Computed values

Q: What does DFT (LDA) give for rutile TiO2 with 1 Nd for Ti and 1 F for O in 8 formula units (lowest arrangement found, stress-free, space group P1, the ideal rutile cell's axes a ≤ b) (remark: not checked against measurements; the rutile cell is partly reconstructed)?
A: The a is 4.840 Å, the b is 4.873 Å, the c lattice parameter is 2.950 Å, the volume per formula unit is 34.42 Å³ and the maximum absolute deviation of the lattice angles α, β, γ from 90° is 8.4 °.

Task: estimate the DFT-r2SCAN result for germanium-doped rocksalt GaN, dopant site fraction 6.25%, compensating cation-vacancy site fraction 2.08% (fully relaxed, single Ga₄₄Ge₃N₄₈ SQS) (remark: not checked against measurements).
Answer: lattice constant a 4.216 Å

Task: estimate the DFT-r2SCAN result for layered hexagonal GaN alloyed with Sc (41.7% of the cation sublattice), flat layers imposed (in-plane lattice fixed to that of wurtzite (0001) at 0% biaxial strain, one Ga₂₈Sc₂₀N₄₈ special quasirandom structure) (remark: not checked against measurements).
Answer: lattice constant a 3.337 Å and c-axis lattice constant 4.816 Å

Q: What does DFT-r2SCAN give for ZnO:Se (wurtzite, 2.08% of anion sites substituted) (variable-cell relaxation to zero stress, Zn₄₈O₄₇Se supercell) (remark: not checked against measurements)?
A: The lattice constant a is 3.250 Å and the c-axis lattice constant is 5.238 Å.

Task: estimate the DFT-HSE06 result for polar orthorhombic (Pca21) HfO2 with La on 6.25% of the cation sites, Gd on 6.25% of the cation sites and compensating vacancies on 3.12% of the O sites (stress-free, one quasi-random Hf28La2Gd2O62 cell) (remark: not checked against measurements; the polar phase is strongly distorted).
Answer: lattice constant a 5.257 Å, lattice parameter b 5.108 Å and c-axis lattice constant 5.150 Å

Task: estimate the r2SCAN+rVV10 result for Mg-alloyed layered hexagonal ZnO (buckling fixed at zero) with an overall Mg cation fraction of 50% and doped and undoped layers alternating along the c axis (variable-cell relaxation to zero stress, Zn₂₄Mg₂₄O₄₈ supercell) (remark: not checked against measurements).
Answer: lattice constant a 3.462 Å and c-axis lattice constant 4.263 Å

Task: estimate the r2SCAN+rVV10 result for polar o-phase HfO₂ with Zr replacing 25% of the cations plane by plane, in adjacent cation planes normal to its b axis (variable-cell relaxation to zero stress, Hf₂₄Zr₈O₆₄ supercell).
Answer: lattice constant a 5.240 Å, lattice parameter b 5.030 Å and c-axis lattice constant 5.053 Å

Task: estimate the DFT-r2SCAN result for planar-constrained hexagonal h-Al₀.₆₇Sc₀.₃₃N doped with Hf on 6.25% of cation sites and charge-balanced by 2.08% cation vacancies (fully relaxed, single Al₂₈Sc₁₆Hf₃N₄₈ SQS) (remark: not checked against measurements).
Answer: lattice constant a 3.466 Å and c-axis lattice constant 4.323 Å

Task: estimate the RPBE result for LiAg2Ge [Fm-3m].
Answer: a 6.524 Å
In experiments on LiAg2Ge (Fm-3m), a = 6.326 Å (diffraction).

Q: What does r2SCAN+rVV10 give for the polar Pca2₁ phase of Hf₀.₅Zr₀.₅O₂ with 12.5 cat.% B and compensating vacancies on 3.12% of O sites (fully relaxed, single Hf₁₄Zr₁₄B₄O₆₂ SQS) (remark: not checked against measurements)?
A: The lattice constant a is 5.230 Å, the lattice parameter b is 5.097 Å and the c-axis lattice constant is 5.011 Å.

Task: estimate the r2SCAN+rVV10 result for wurtzite GaN doped with 33.3% Y on the cation sites ((0001) film, -2% epitaxial strain, one Ga₃₂Y₁₆N₄₈ SQS supercell) (remark: not checked against measurements).
Answer: lattice constant a 3.330 Å and c-axis lattice constant 5.414 Å

Task: estimate the DFT-HSE06 result for wurtzite-structure AlN containing 33.3 at.% zinc and 16.7 at.% tantalum relative to total cations (fully relaxed, single Al₂₄Zn₁₆Ta₈N₄₈ SQS) (remark: not checked against measurements).
Answer: lattice constant a 3.237 Å and c-axis lattice constant 5.080 Å

Q: What does DFT-r2SCAN give for wurtzite-structure AlN containing 16.7 at.% magnesium and 16.7 at.% zirconium relative to total cations ((0001) film, -3% epitaxial strain, one Al₃₂Mg₈Zr₈N₄₈ SQS supercell) (remark: not checked against measurements)?
A: The lattice constant a is 3.149 Å and the c-axis lattice constant is 5.190 Å.

Q: What does DFT-PBEsol give for the polar Pca2₁ phase of ZrO₂ with 3.12 cat.% Sr and compensating vacancies on 1.56% of O sites ((001) film, +2% epitaxial strain, one Zr₃₁SrO₆₃ SQS supercell) (remark: not checked against measurements)?
A: The lattice constant a is 5.372 Å, the lattice parameter b is 5.157 Å and the c-axis lattice constant is 5.033 Å.

Task: estimate the DFT-r2SCAN result for hcp rhenium (remark: the lattice has imaginary phonons at 295 K in one or more functionals).
Answer: a 2.758 Å and c lattice constant 4.462 Å
Experimentally, Re (P63/mmc) has a = 2.76, c = 4.46 Å (hcp, 298 K).

Q: What does DFT (LDA) give for the polar Pca2₁ phase of ZrO₂ with 3.12 cat.% Mg and compensating vacancies on 1.56% of O sites ((111) film, 0% epitaxial strain, one Zr₃₁MgO₆₃ SQS supercell) (remark: not checked against measurements)?
A: The lattice constant a is 5.205 Å, the lattice parameter b is 5.020 Å and the c-axis lattice constant is 5.038 Å.

Task: estimate the DFT-HSE06 result for polar orthorhombic (Pca21) HfO2 with Ni on 3.12% of the cation sites and compensating vacancies on 1.56% of the O sites (stress-free, one quasi-random Hf31NiO63 cell) (remark: not checked against measurements).
Answer: lattice constant a 5.243 Å, lattice parameter b 5.032 Å and c-axis lattice constant 5.073 Å

Task: estimate the DFT-r2SCAN result for lanthanum- and germanium-doped Pca2_1 ZrO₂ with the two dopants on 6.25% and 3.12% of the cation sites respectively and 1.56% of the O sites vacant for charge compensation (fully relaxed, single Zr₂₉La₂GeO₆₃ SQS) (remark: not checked against measurements).
Answer: lattice constant a 5.300 Å, lattice parameter b 5.116 Å and c-axis lattice constant 5.146 Å

Task: estimate the r2SCAN+rVV10 result for wurtzite GaN doped with 33.3% Lu on the cation sites ((0001) film, -2% epitaxial strain, one Ga₃₂Lu₁₆N₄₈ SQS supercell) (remark: not checked against measurements).
Answer: lattice constant a 3.291 Å and c-axis lattice constant 5.372 Å

Task: estimate the DFT-r2SCAN result for layered hexagonal GaN alloyed with B (16.7% of the cation sublattice), flat layers imposed (in-plane lattice fixed to that of wurtzite (0001) at 0% biaxial strain, one Ga₄₀B₈N₄₈ special quasirandom structure) (remark: not checked against measurements).
Answer: lattice constant a 3.076 Å and c-axis lattice constant 5.432 Å

Task: estimate the DFT-r2SCAN result for halite-structured AlN with a cation-site Mg occupancy of 4.17% and an anion-site O occupancy of 4.17% (fully relaxed, single Al₄₆Mg₂N₄₆O₂ SQS) (remark: not checked against measurements).
Answer: lattice constant a 4.048 Å

Q: What does DFT-r2SCAN give for layered hexagonal (held flat) Al0.67Sc0.33N with Ga on 8.33% of the cation sites (clamped to the wurtzite phase's (0001) plane at +3% biaxial strain, one quasi-random Al28Sc16Ga4N48 cell) (remark: not checked against measurements)?
A: The lattice constant a is 3.367 Å and the c-axis lattice constant is 4.404 Å.

Q: What does DFT (LDA) give for the polar Pca2₁ phase of ZrO₂ with 6.25 cat.% La and compensating vacancies on 1.56% of O sites ((111) film, 0% epitaxial strain, one Zr₃₀La₂O₆₃ SQS supercell) (remark: not checked against measurements)?
A: The lattice constant a is 5.235 Å, the lattice parameter b is 5.042 Å and the c-axis lattice constant is 5.082 Å.

Task: estimate the DFT-r2SCAN result for cubic Laves phase Al₂Lu.
Answer: a 7.7037 Å
In the lab, it shows a = 7.744 Å (powder XRD).

Task: estimate the DFT-r2SCAN result for BaAu₂Sn₂ [P4/nmm, no. 129].
Answer: a 4.846 Å and c lattice constant 11.208 Å
Experiment gives it a = 4.793, c = 11.213 Å (273 K, diffraction).

Task: estimate the DFT (LDA) result for wurtzite GaN doped with 8.33% Lu on the cation sites ((0001) film, +1% epitaxial strain, one Ga₄₄Lu₄N₄₈ SQS supercell) (remark: not checked against measurements).
Answer: lattice constant a 3.227 Å and c-axis lattice constant 5.135 Å

Task: estimate the DFT-r2SCAN result for Mg₂Hg [Pnma, no. 62] (lattice parameters b < a < c).
Answer: a 6.166 Å, b 4.629 Å and c lattice constant 8.777 Å
Experimentally, Mg2Hg (Pnma) has a = 6.219, b = 4.617, c = 8.799 Å (diffraction, on the paper's own axes).

Q: What does DFT (LDA) give for boron-doped zinc blende Ga₀.₇₅Sc₀.₂₅N, 12.5 at.% on the cation sublattice (fully relaxed, single Ga₃₀Sc₁₂B₆N₄₈ SQS) (remark: not checked against measurements)?
A: The lattice constant a is 4.453 Å.

Task: estimate the r2SCAN+rVV10 result for polar orthorhombic (Pca21) HfO2 with Ce on 18.8% of the cation sites (stress-free, one quasi-random Hf26Ce6O64 cell).
Answer: lattice constant a 5.288 Å, lattice parameter b 5.109 Å and c-axis lattice constant 5.132 Å

Task: estimate the DFT (LDA) result for Lu/Ta co-substituted rutile TiO₂ (1 Lu and 1 Ta per 8 f.u., each replacing one Ti) (lowest-energy arrangement identified, zero stress, space group Cm (No. 8), axes of the ideal rutile cell with a ≤ b) (remark: not checked against measurements).
Answer: a 4.628 Å, b 4.628 Å, c lattice parameter 2.989 Å, volume per formula unit 32.00 Å³ and maximum absolute deviation of the lattice angles α, β, γ from 90° 1.1 °

Q: What does r2SCAN+rVV10 give for zinc blende AlN with B on 12.5% of the cation sites (stress-free, one quasi-random Al42B6N48 cell) (remark: not checked against measurements)?
A: The lattice constant a is 4.276 Å.

Q: What does DFT (LDA) give for zinc blende GaN with Zn on 12.5% of the cation sites and Ti on 12.5% of the cation sites (stress-free, one quasi-random Ga36Zn6Ti6N48 cell) (remark: not checked against measurements)?
A: The lattice constant a is 4.475 Å.